Simulation summary

| Compound | Case | Method | Result | measured |
|---|---|---|---|---|
| 2H-Ag | neutral hydrogen interstitial, 36-atom cell | PBEsol | largest shift of a host atom 0.036 Å | - |
| (110)-oriented cubic ZnS surface | 9.6 Å film | RPBE | ionization energy 6.0 eV | ionisation energy 7.5 eV ((110) face, photoemission) |